Pb3SO6, 2D form by PBE => harmonic average of the effective mass of holes over crystal directions 1.235 m_0
HgMgS2 [P-4m2, No. 115] by PBE => harmonic average of the effective mass of holes over crystal directions 0.370 m_0
AgPS3 [C2/m] by rev-vdW-DF2 => harmonic average of the effective mass of holes over crystal directions 1.265 m_0
TaNb2AsO10 [Pm], at 16 GPa by r2SCAN => harmonic average of the effective mass of holes over crystal directions 1.552 m_0
AlB5N6 [Amm2] by revPBE (remark: doubtful) => harmonic average of the effective mass of holes over crystal directions 1.169 m_0
Mo3WS8 [P-6m2, No. 187], (0001)-plane biaxial strain: +0.5% by PBE+D3(BJ) => harmonic average of the effective mass of holes over crystal directions 0.690 m_0, ΔE vs. the undeformed cell 0.666 meV/atom, mean biaxial stress (tension positive) 1.418 GPa
Al7P2As5 [R3m], -1% biaxial strain in the (0001) plane by PBE => harmonic average of the effective mass of holes over crystal directions 0.281 m_0
In5P4As [R3m, No. 160] by PBEsol (remark: doubtful: the gap is so narrow that the bands may be inverted) => harmonic average of the effective mass of holes over crystal directions 0.071 m_0
monoclinic MnLi2O3, (001)-plane biaxial strain: +1.5% by vdW-DF => harmonic average of the effective mass of holes over crystal directions 3.001 m_0, maximum atom-resolved spin moment 2.614 μB [observed: MnLi2O3 (C2/m): ordered moment = 2.29 μB (for Mn, roughly, at 10 K, by neutron diffraction, on a single crystal)]
Ga3P2N [Cmc2_1, No. 36], +1.6% [001] uniaxial strain by PBEsol => harmonic average of the effective mass of holes over crystal directions 0.317 m_0, ΔE vs. the undeformed cell 2.842 meV/atom, longitudinal stress in uniaxial tension (+) or compression (−) 3.451 GPa
PtK2C2 [P-3m1, No. 164], (0001)-plane biaxial strain: +2% by PBE (remark: doubtful) => harmonic average of the effective mass of holes over crystal directions 0.494 m_0
ZnSiP2 [I-42d, No. 122], fixed ZnGeP2 cell by PBE => harmonic average of the effective mass of holes over crystal directions 0.259 m_0, modulus of rigidity (Hill average) 50.89 GPa, Young's modulus (Voigt–Reuss–Hill average) 120.7 GPa, C11 112.4 GPa, C12 38.60 GPa [observed: unstrained ZnSiP2 (I-42d): hole mass = 0.4 m_e (300 K, Hall effect)]
CuCsCl3 [C222_1, No. 20], (001)-plane biaxial strain: -0.5% by PBEsol => harmonic average of the effective mass of holes over crystal directions 2.044 m_0, ΔE vs. the undeformed cell 0.265 meV/atom, mean biaxial stress (tension positive) -0.190 GPa
AgNa2TlO2 [I4mm, No. 107] by PBEsol => harmonic average of the effective mass of holes over crystal directions 0.579 m_0, modulus of rigidity (Hill average) 10.48 GPa, Young's modulus (Voigt–Reuss–Hill average) 28.89 GPa, C11 79.57 GPa, C12 16.73 GPa
TiZrPb2O6 [P4/mmm, No. 123] by mBJ => harmonic average of the effective mass of holes over crystal directions 0.564 m_0
In3GaO6 [R3, No. 146] by PBE (remark: doubtful) => harmonic average of the effective mass of holes over crystal directions 1.732 m_0
SnZn2GeO6 [R3, No. 146], (0001)-plane biaxial strain: +0.8% by PBEsol (remark: doubtful) => harmonic average of the effective mass of holes over crystal directions 3.094 m_0
Al3AsSb2 [I-4m2, No. 119] by AM05 => harmonic average of the effective mass of holes over crystal directions 0.180 m_0
matlockite PbFCl, (001) plane strained biaxially by +3%, remaining dimensions unchanged by RPBE => harmonic average of the effective mass of holes over crystal directions 1.513 m_0
SnGe5S3Se3, 2D form by PBEsol => harmonic average of the effective mass of holes over crystal directions 0.170 m_0
NbScSr2O6 [P4/mmm, No. 123] by PBE (remark: doubtful) => harmonic average of the effective mass of holes over crystal directions 1.443 m_0
zinc-blende AlP [F-43m] by PBE+D3 => harmonic average of the effective mass of holes over crystal directions 0.350 m_0
SiZr2GeO8 [Pmm2, No. 25], P = 2 GPa by PBE+D3(BJ) (remark: doubtful) => harmonic average of the effective mass of holes over crystal directions 1.385 m_0
HfZr2TiO8 [I-42m], +1.5% uniaxial strain along [100] by PBEsol => harmonic average of the effective mass of holes over crystal directions 1.600 m_0, ΔE vs. the undeformed cell 2.406 meV/atom, longitudinal stress in uniaxial tension (+) or compression (−) 5.028 GPa